When As substituting for S (site 2 of 4) in HfSn3S8 (P2/m) (12.5% As) is calculated with r2SCAN+rVV10 (remark: doubtful), the total magnetization of the cell is 0.121 μB and the largest single-site spin moment (m_max) is 0.039 μB. We ran PBE+D3 on a (10-10)-oriented surface of layered hexagonal AlN (8.6 Å film) and found that its computed minimum direct band gap is 1.745 eV. In experiments on AlN (F-43m), the smallest direct gap is 5.93 eV (film, spectroscopic ellipsometry). When a sheet of O1-NiO2 (P-3m1) (1 layer) is calculated with PBE+D2, the conduction band minimum below the vacuum level is 6.86 eV. We ran PBEsol on a neutral Ba vacancy in cubic perovskite BaMoO3 (Pm-3m) (40-atom cell) and found that its mean density of states in a window of roughly ±0.4 eV centred on E_F is 0.356 states/eV per atom. When ZrCl3 (P6_3/mcm, hexagonal) is calculated with LAK, the mean density of states in a window of roughly ±0.4 eV centred on E_F is 0.226 states/eV per atom. When a (110)-cut slab of InAs (about 11 Å thick, with N for the outermost As) is calculated with LDA, the work function φ is 4.85 eV. We ran PET-OMat-S (machine-learned potential) on the (10-10) surface of AgAl (P-3m1) (7.7 Å film) and found that its E_surf is 0.68 J/m2. When Li replacing Zn (Li_Zn) (site 2 of 5) in Zn5S4Se (R3m, rhombohedral) (20% Li) is calculated with PBE, the unit-cell parameter a is 3.807 Å, the unit cell dimension c is 49.55 Å, the average distance from the dopant site to its 4 nearest neighbors is 2.540 Å and the change in cell volume per atom is -0.131 %. When SnGeSi14 (Cm, monoclinic) is calculated with PBE (remark: doubtful: the gap is so narrow that the bands may be inverted), the hole eff. mass (directional harmonic avg.) is 0.228 m₀. When a (110)-oriented surface of chalcopyrite CdSnAs2 (6.5 Å film) is calculated with PBE, the E_vac − E_VBM is 5.01 eV. We ran PBEsol on Cu replacing Fe (Cu_Fe) in FePt2Co (P4/mmm, tetragonal) (1 in 8) and found that its unit-cell parameter a is 3.784 Å, its unit cell dimension c is 3.682 Å, its average distance from the dopant site to its 12 nearest neighbors is 2.665 Å and its change in cell volume per atom is -0.119 %. We ran PBEsol on NaLi3Cl4 (Pm-3m, cubic) and found that its bulk modulus B is 33 GPa. When LiAlO2 (P4/mmm, tetragonal) is calculated with PBEsol, the V/N is 7.5 Å³ per atom. In experiments on LiAlO2 (P41212), the volume is 10.52 Å³/atom (diffraction). When a two-dimensional crystal of α-GeSe (3 layers) is calculated with LDA, the conduction band minimum below the vacuum level is 3.93 eV. As measured, GeSe (Pnma) has an electron affinity of 4.27 eV (ionisation energy less the band gap). When Sc5GaN6 (P-62m, hexagonal) is calculated with PBEsol, the mass density is 4.098 g/cm³, the mean nearest-neighbor separation is 2.070 Å, the unit-cell parameter a is 6.304 Å, the unit cell dimension c is 4.456 Å, the mean bond length at the Ga site for 4-fold coordination is 2.076 Å and the mean bond length at the Sc site for 4-fold coordination is 2.145 Å. We ran LDA on a two-dimensional crystal of HfZrN2Cl2 and found that its E_vac − E_VBM is 6.88 eV. When a (001)-oriented surface of rock-salt HfN (Fm-3m, cubic) (6.7 Å film) is calculated with PBEsol (remark: doubtful: the k-mesh, or the interpolation on it, may be too coarse), the work function φ is 2.26 eV. In the lab, HfN (Fm-3m) shows a work function of 3.7 eV. We ran PBEsol on the (010) surface of PdNiGe2 (P21/m) (7.0 Å film) and found that its work function φ is 4.55 eV. When AsVO4 (Cmcm) is calculated with HSEsol (remark: doubtful: the step to a band edge, which was taken from another method's bands, may not hold here), the computed band gap E_g is 2.81 eV. When a (10-11)-oriented surface of Li2ZrN2 (P-3m1, trigonal) (7.5 Å film) is calculated with r2SCAN (remark: doubtful: it includes the strain energy of another functional's geometry), the E_surf is 2.16 J/m2. We ran PBE on PbGe7 (P3m1, trigonal) (remark: doubtful) and found that its mean density of states in a window of roughly ±0.4 eV centred on E_F is 0.119 states/eV per atom. We ran LDA on neutral antisite Ti on the Al sublattice (Ti_Al) (site 3 of 3) in TiTaAl6 (Cmmm, orthorhombic) (under +1.5% of biaxial strain in the (001) plane ({110} on the underlying tetragonal axes), 32-atom cell) and found that its mean density of states in a window of roughly ±0.4 eV centred on E_F is 0.364 states/eV per atom. When a (10-10)-oriented surface of WZ AlAs (13.9 Å film) is calculated with HSE06@PBE, the conduction band minimum below the vacuum level is 3.59 eV. Experiment gives AlAs (zincblende, F-43m) an electron affinity of 3.5 eV (298 K). We ran PBEsol on a (11-20)-oriented surface of InAu2Bi (P-6m2, hexagonal) (8.8 Å film) and found that its mean nearest-neighbor separation is 2.816 Å, its geometric slab thickness excluding atomic radii is 7.054 Å and its minimum nearest-neighbour distance is 2.759 Å.